First-principles data

RhRu(001) (space group C2/m), 12.3 Å slab by DFT-PBEsol -> computed E_g 0.0 eV
SnS(110) (space group Pnma), 3.8 Å slab by HSE06@PBE -> computed E_g 1.5 eV [expt.: bulk SnS (orthorhombic, Pnma): band gap = 1.1 eV (approximate)]
TiMoSi2 (space group Pmn21), (100) surface, 3.9 Å film by DFT-PBE -> computed E_g 0.0 eV
Ni3Ge2 (space group P-6m2), (11-20) surface, 3.9 Å film by DFT-PBEsol -> computed E_g 0.0 eV
CaF2 (space group Pnma), (010) surface, 7.3 Å film by HSE06@PBE -> computed E_g 8.7 eV [expt.: bulk CaF2 (Fm-3m): band gap = 12.0 eV]
Ga2AlB2P5 (space group R3m), (11-20) surface, 7.2 Å film by DFT-HSE06 -> computed E_g 1.7 eV
BiSc2O4Br, (101)-oriented slab, around 7 Å in thickness, indices relative to the ordered structure's axes by DFT-PBEsol -> computed E_g 2.8 eV
InSbSe3 (space group R3m), two-dimensional structure, 1 ML by r²SCAN+D4 -> computed E_g 1.0 eV [expt.: bulk InSbSe3 (α, orthorhombic): band gap = 1.1 eV]
CoNiBr4 (space group C2/m), sheet, 1 layer by DFT (LDA) -> computed E_g 0.0 eV
GaAl2As3 (space group I-4m2), (100) surface, 6.0 Å film by DFT-PBEsol -> computed E_g 0.2 eV
GaInAsSb(010) (space group Pmm2), 11.0 Å slab by DFT-PBE -> computed E_g 0.2 eV
BaSeS(010) (space group Cc), 7.4 Å slab by DFT-r2SCAN -> computed E_g 1.4 eV